DFT results

We ran PET-MAD-S 1.6+D3(BJ) (machine-learned potential) on Hf₄SSe₆Te (Pm) (remark: without LO-TO splitting) and found that its ω_max(Γ) is 287 1/cm.
We ran PET-OMAD-S (machine-learned potential) on SiGe (P3m1) (under biaxial strain of +0.8% in the (0001) plane) (remark: without LO-TO splitting) and found that its ω_max(Γ) is 467 1/cm. When Si0.5Ge0.5 (diamond-type random alloy, Fd-3m) is measured, the highest zone-centre phonon is 490 cm⁻¹ (film, 300 K, Raman scattering).
When HfZrN₂ (hafnium zirconium nitride) (P4/nmm) is calculated with MACE-MPA-0 (machine-learned potential) (remark: without LO-TO splitting), the ω_max(Γ) is 453 1/cm.
We ran PET-OMAD-S (machine-learned potential) on InGaN₂ (indium gallium nitride) (R3m) (remark: without LO-TO splitting) and found that its ω_max(Γ) is 642 1/cm.
When BaSiCO (P3m1) is calculated with SevenNet-0 (machine-learned potential) (remark: without LO-TO splitting), the ω_max(Γ) is 758 1/cm.
When rock-salt LaAs (Fm-3m) (+4.5% biaxial strain in the (001) plane) is calculated with revPBE (remark: without LO-TO splitting), the ω_max(Γ) is 140 1/cm.
We ran PET-OMat-S (machine-learned potential) on CoSnSb2 (R3m) (remark: without LO-TO splitting) and found that its ω_max(Γ) is 227 1/cm.
We ran MACE-MPA-0 (machine-learned potential) on Hf4WC5 (R-3m) (remark: without LO-TO splitting) and found that its ω_max(Γ) is 685 1/cm.
When cubic lanthanum aluminium oxide ((001) plane strained biaxially by +2%, remaining dimensions unchanged) is calculated with revPBE+D3(BJ) (remark: without LO-TO splitting), the ω_max(Γ) is 672 1/cm.
We ran MACE-MPA-0 (machine-learned potential) on Ca4As2Se (P-6m2) (remark: without LO-TO splitting) and found that its ω_max(Γ) is 301 1/cm.
We ran DFT (PBE) on Ge₃Si (P-6m2) (+2% uniaxial strain parallel to [0001]) (remark: without LO-TO splitting) and found that its ω_max(Γ) is 425 1/cm.
When elemental selenium (P3₁21) is calculated with DFT-LDA (remark: without LO-TO splitting), the ω_max(Γ) is 198 1/cm. In experiments on it, the highest zone-centre phonon is 29.5 meV, or 238 cm⁻¹ (trigonal, A1 mode, Raman).
When HgZnO2 (R3m) is calculated with DFT-LDA (remark: without LO-TO splitting), the ω_max(Γ) is 589 1/cm.
When hcp elemental ruthenium is calculated with CHGNet 0.3.0 (machine-learned potential) (remark: without LO-TO splitting), the ω_max(Γ) is 99 1/cm.
When wurtzite InN (P63mc) is calculated with DFT (PBE) (remark: without LO-TO splitting), the ω_max(Γ) is 538 1/cm. As measured, InN (F-43m) has a highest zone-centre phonon of 457 cm⁻¹ (film, Raman scattering).
When MoNbN₂ (molybdenum niobium nitride) (I4₁/amd) is calculated with MACE-MPA-0 (machine-learned potential) (remark: without LO-TO splitting), the ω_max(Γ) is 404 1/cm.